Computed values

| compound | symmetry | case | measured | method | remark | result |
|---|---|---|---|---|---|---|
| Cu8Ge | I4/mmm | +0.5% biaxial strain in the (001) plane | - | PBEsol | - | density of states within about 0.2 eV of the Fermi level 0.297 states/eV per atom; energy relative to the unstrained cell 0.256 meV/atom; mean in-plane stress, positive in tension 0.719 GPa |
| RhPt₅ | #123 | under biaxial strain of +1.5% in the (001) plane | - | PBEsol | - | density of states within about 0.2 eV of the Fermi level 1.796 states/eV per atom; energy relative to the unstrained cell 6.102 meV/atom; mean in-plane stress, positive in tension 4.206 GPa |
| CCl₃F₃Si | #12 | +2.4% uniaxial strain parallel to [100] | - | r2SCAN+D3(BJ) | doubtful | hole mass (harmonic mean over directions) 2.751 m_e |
| Ni₃AuS | #221 | - | - | WC | doubtful | density of states within about 0.2 eV of the Fermi level 0.579 states/eV per atom |
| RhSbTe | #31 | - | - | AM05 | - | volume 23 Å³ per atom |
| Gd₃S₂F₄ | #139 | - | - | WC | - | spin polarisation near the Fermi level -97.93 %; largest spin moment on one atom 6.715 μB |
| CsS3Cl | R3m | - | - | PBEsol | - | density 2.253 g/cm³; mean distance to the nearest neighbour 2.526 Å; lattice constant a 6.941 Å; lattice constant c 14.02 Å; mean distance from the S site to its first shell of neighbours 2.124 Å |
| C₄H₈N₃O₄P | #1 | - | volume 9.61 Å³/atom (293 K, diffraction) | SevenNet-0+D3(BJ) (machine-learned potential) | - | volume 10 Å³ per atom |
| Sc7Ni2Te2 | Imm2 | - | - | PBEsol | - | energy of formation -0.7 eV per atom |
| Cs₂RbInF₆ | #225 | - | - | HSE06 | - | calculated smallest direct gap 7.796 eV |
| K₂FeRuO₆ | #160 | - | - | SevenNet-l3i5 (machine-learned potential) | - | volume 15 Å³ per atom |
| Y₂InAlN₄ | #12 | - | - | PBEsol | doubtful | mean electron mass 0.48 electron masses |
| Pt2Ag3 | I4/mmm | - | - | PBEsol | - | lowest optical phonon at the zone centre (negative if imaginary) 55.71 cm⁻¹ |
| M-carbon (C) | #12 | - | C (Fd-3m): volume 5.67 Å³/atom (283 K, diffraction) | CHGNet 0.3.0 (machine-learned potential) | - | volume 6 Å³ per atom |
| ScP | P63/mmc | - | - | PBEsol | - | elastic Debye temperature 548.5 K |
| Zr₃PdNiCuAl₃ | #174 | under biaxial strain of +1.5% in the (112̄0) plane | - | EAM (force field) | - | volume 17 Å³ per atom |